orthorhombic YbCoO3: calculated and measured properties

Volume
- calculated, PBEsol: 9.716 Å³/atom
- calculated, r²SCAN+U: 10.1 Å³/atom
- calculated, MACE-MPA-0+D3(BJ) (machine-learned potential): 9.927 Å³/atom
- calculated, r2SCAN: 9.869 Å³/atom
- experiment: 10.06 Å³/atom (diffraction)